Q: What does HSE06+D3 give for Cd(OH)Cl (space group P63mc)?
A: The calculated energy gap is 4.09 eV.

Task: estimate the HSE06 hybrid DFT result for HgMg$_2$Se$_3$ (space group Cc, No. 9).
Answer: calculated energy gap 2.20 eV

Q: What does r2SCAN+rVV10 give for In$_4$SeTe$_3$ (space group P2/c, No. 13)?
A: The calculated energy gap is 0.00 eV.

Q: What does HSE06 hybrid DFT give for BiSe2 (space group C2/m)?
A: The calculated energy gap is 1.26 eV.

Q: What does r2SCAN+rVV10 give for Ag$_2$GaInSe$_4$ (space group I$\bar{4}$, No. 82)?
A: The calculated energy gap is 0.61 eV.
Measurements on AgGa0.5In0.5Se2 (alloy, I-42d) find a band gap of 1.4 eV (optical transmission edge).

Task: estimate the r2SCAN meta-GGA result for AlCuSe$_4$Si (space group I$\bar{4}$, No. 82).
Answer: calculated energy gap 2.37 eV

Task: estimate the HSE06 hybrid DFT result for O$_3$RbV (space group Pbcm, No. 57).
Answer: calculated energy gap 4.79 eV
In experiments on it, the band gap is 3.1 eV (powder, 295 K, diffuse reflectance).

Q: What does HSE06 hybrid DFT give for orthorhombic perovskite CaCrO$_3$?
A: The calculated energy gap is 2.06 eV.

Task: estimate the DD-r2SCANH result for zabuyelite (CLi$_2$O$_3$) (space group C2/c, No. 15).
Answer: calculated energy gap 10.31 eV
In the lab, it shows an optical gap of 7.5 eV (roughly, between 7.1 and 7.6 eV by the onset's assumed shape, at 295 K, by reflection electron energy loss spectroscopy).

Task: estimate the DD-r2SCANH result for C$_3$N$_6$Pr$_2$ (space group C2/m, No. 12) (remark: 4f levels left out).
Answer: calculated energy gap 4.38 eV

Q: What does HSE06 hybrid DFT give for Al$_2$Se$_5$ (space group C2/m, No. 12)?
A: The calculated energy gap is 2.00 eV.

Task: estimate the G0W0 with spin-orbit coupling result for tetragonal O$_2$Zr.
Answer: calculated energy gap 6.06 eV
Measurements on O2Zr (P42/nmc) find a band gap of 5.8 eV (tetragonal).

Task: estimate the HSE06 hybrid DFT result for Rb$_2$S$_3$Si (space group C2/m, No. 12).
Answer: calculated energy gap 3.93 eV

Task: estimate the GW (G0W0 from r2SCAN) result for rock-salt MgS (space group Fm$\bar{3}$m, No. 225) (start: r²SCAN).
Answer: calculated energy gap 4.78 eV

Task: estimate the HSE06 hybrid DFT result for CdMg$_{14}$O$_{16}$Zn (space group I4/mmm, No. 139).
Answer: calculated energy gap 4.77 eV

Task: estimate the r2SCAN+rVV10 result for HgNd$_2$O$_4$ (space group C2/m, No. 12) (remark: 4f levels left out).
Answer: calculated energy gap 2.75 eV

Task: estimate the DD-RSH-CAM result for AlBa$_2$NdO$_5$ (space group P2$_1$, No. 4) (remark: 4f levels left out).
Answer: calculated energy gap 6.75 eV

Q: What does HSE06 hybrid DFT give for β-GaLiO$_2$?
A: The calculated energy gap is 5.12 eV.
Measurements on GaLiO2 (Pna21) find a band gap of 5.6 eV (powder, optical band gap).

Q: What does G0W0 with spin-orbit coupling give for B$_4$BiO$_{12}$Sc$_3$ (space group R32, No. 155)?
A: The calculated energy gap is 5.16 eV.

Q: What does HSE06+D3 give for As$_2$Ca$_2$Cd (space group Cmc2$_1$, No. 36)?
A: The calculated energy gap is 1.49 eV.
In experiments on As2Ca2Cd (Cmc21), the band gap is 1.0 eV (UV/vis absorption).

Q: What does G0W0 with spin-orbit coupling give for Ag$_2$HgS$_2$Se$_2$Si (space group C2, No. 5)?
A: The calculated energy gap is 1.32 eV.

Q: What does r2SCAN meta-GGA give for C$_2$In$_3$La$_9$ (space group P4/mmm, No. 123)?
A: The calculated energy gap is 0.00 eV.

Task: estimate the HSE06 hybrid DFT result for Ba2Cu2ZrS5 (space group C2/m).
Answer: calculated energy gap 0.96 eV

Q: What does r2SCAN meta-GGA give for Ca$_2$O$_3$V (space group Immm, No. 71)?
A: The calculated energy gap is 0.00 eV.